Calculations on a (100) slab of β-lithium metagallate (film 8.1 angstroms in thickness) with DFT (LDA) yield a VBM depth below vacuum of 6.07 eV.
With PBE+D3(BJ), we obtain for TiSSe (P6_3mc) a density of states within about 0.2 eV of the Fermi energy of 0.259 states/eV per atom.
In experiments on bulk VO2 (P21/c), the optical gap is 0.6 eV (threshold of d-d transitions, optical absorption). Calculations on a (001) slab of rutile vanadium(IV) oxide (P4_2/mnm) (film 5.7 angstroms in thickness) with DFT (PBEsol) yield a calculated bandgap energy of 0.00 eV.
Calculations on P substituting for Se in a sheet of SiSSe (1 in 12) with PBE+D3(BJ) (remark: doubtful) yield a work function Φ of 5.65 eV.
With DFT (PBE), we obtain for a (010) slab of HfZrN2 (C2/m) (film 8.1 angstroms in thickness) a calculated bandgap energy of 0.00 eV.
Calculations on the (001) surface of IrCoSi2 (P21) (13.9 Å film) with DFT (PBE) yield a surface formation energy of 1.47 J/m².
Calculations on a (11-20) slab of CoPd (P-6m2) (film 5.3 angstroms in thickness) with DFT (PBE) yield a work function Φ of 4.42 eV.
Calculations on neutral antisite aluminum on the antimony sublattice (site 6 of 6) in InAlSb2 (P3m1) (36-atom supercell, elemental reference states) with DFT (r2SCAN) (remark: doubtful: it includes the strain energy of another functional's geometry) yield an E_form of 2.39 eV.
With DFT (PBE), we obtain for a neutral cadmium-site vacancy in spinel cadmium indium oxide (Fd-3m) (28-atom supercell, elemental reference states) (remark: doubtful: it includes the strain energy of another functional's geometry) an E_form of 5.63 eV.
With DFT (PBEsol), we obtain for a (010) slab of Ga3AlSb4 (Cm) (film 8.7 angstroms in thickness) a mean NN distance of 2.645 Å, a vertical distance between the film's topmost and bottommost nuclei of 7.182 Å and a shortest interatomic distance of 2.628 Å.
Calculations on a (111) slab of B32 LiCd (film 11.5 angstroms in thickness) with rSCAN (remark: doubtful: it includes the strain energy of another functional's geometry) yield a surface formation energy of 1.17 J/m².
In experiments on LaAl2Ge2 (P-3m1), the volume is 22.43 Å³/atom (diffraction). Calculations on LaAl2Ge2 (P-3m1) with PET-OMAD-S (machine-learned potential) yield an atomic volume of 22.0 Å³/atom.
Calculations on the (11-20) surface of CdZnSe2 (P3m1) (4.1 Å film) with HSE06@PBE yield a VBM depth below vacuum of 6.65 eV.
With DFT (PBE), we obtain for a 2D slab of ScBiSb2Se2Te4 an enthalpy of mixing from the two-dimensional end members BiSbSeTe2 and ScSbSeTe2 of the same structure type of 12.01 meV/atom.
With r²SCAN+rVV10, we obtain for Hf substituting for La in LaLuF6 (P2/m) (1 in 4) a M_tot per cell of 1 μB and a maximum spin magnetic moment on a single atom of 0.353 μB.
With MEAM (force field), we obtain for the (100) surface of Fe3Co (Pmma) (7.9 Å film) a surface formation energy of 2.37 J/m².
With DFT (LDA), we obtain for the (010) surface of AlH3 (Pnnm) (3.7 Å film) an electron affinity χ of 3.27 eV.
Calculations on a substitutional scandium impurity at the tantalum site in TiTaAl4 (Amm2) (1/6 substitution) with PET-MAD-S 1.6 (machine-learned potential) yield a substitution energy E_sub of -0.44 eV.
Calculations on a neutral platinum-site vacancy in antifluorite dipotassium hexachloroplatinate (Fm-3m) (supercell of 36 atoms) with DFT (PBEsol) yield an average outward displacement of the defect's nearest neighbors of 0.055 Å and a largest atomic shift in the host crystal of 0.128 Å.
Calculations on Hf3Ge2 (P4/mbm) with DFT (PBE) yield an atomic volume of 19.1 Å³/atom.
With DFT (PBEsol), we obtain for a neutral nitrogen-site vacancy in trigermanium tetranitride (I-43d) (supercell of 28 atoms) a M_tot per cell of 0.926 μB and a maximum spin magnetic moment on a single atom of 0.193 μB.
With PBE+D3(BJ), we obtain for NbMoSSe3 (P3m1) a ΔE_f of -0.84 eV atom⁻¹.
Calculations on HfZr2TiO8 (I-4) with DFT (PBEsol) yield a calculated bandgap energy of 3.37 eV.
Calculations on InAlO3 (C2/m) with MS2 (remark: doubtful: it includes the strain energy of another functional's geometry) yield a ΔE_f of -2.37 eV atom⁻¹.
As measured, CdGa2O4 (Fd-3m) has a band gap of 3.5 eV (powder, diffuse reflectance). With DFT (PBE), we obtain for spinel cadmium gallium oxide a calculated largest energy gap near the Fermi level of 1.594 eV and a calculated highest occupied to lowest unoccupied eigenvalue gap of 1.594 eV.
Calculations on Ba substituting for Rb in Cs3RbF4 (Pm-3m) (1 in 4) with PET-OMAD-S+D3(BJ) (machine-learned potential) yield a substitution energy E_sub of -1.19 eV.
Calculations on Pt8Ge3Si5 (Pm) with DFT (r2SCAN) yield a density of states within about 0.4 eV of the Fermi energy of 0.252 states/eV per atom.
With PBE+D3(BJ), we obtain for a 2D slab of Hf2TaS5Se (Cm) (2 layers thick) a cleaving energy of 0.48 J/m².
In experiments on In (I4/mmm), the mean surface energy is 0.63 J/m² (generally measured just below the melting point). With DFT (PBE), we obtain for a (110) slab of indium metal (Im-3m) (film 13.5 angstroms in thickness) a surface formation energy of 0.32 J/m².
With r²SCAN+rVV10, we obtain for rock-salt zirconium(III) nitride (Fm-3m) a density of states within about 0.4 eV of the Fermi energy of 0.324 states/eV per atom.
With PET-OMat-S (machine-learned potential), we obtain for Pb4SnS5 (R-3m) a ΔE_f of -0.53 eV atom⁻¹.
Calculations on a 2D slab of VSn3S8 (P-3m1) (2 layers thick) with PBE+D3(BJ) (remark: doubtful: the cells may differ in a second way, such as a distortion that only some of them made, so their differences needn't come from the stated change) yield a mean NN distance of 2.463 Å, a thickness excluding van der Waals radii of 8.623 Å and an average layer-to-layer distance of 5.598 Å.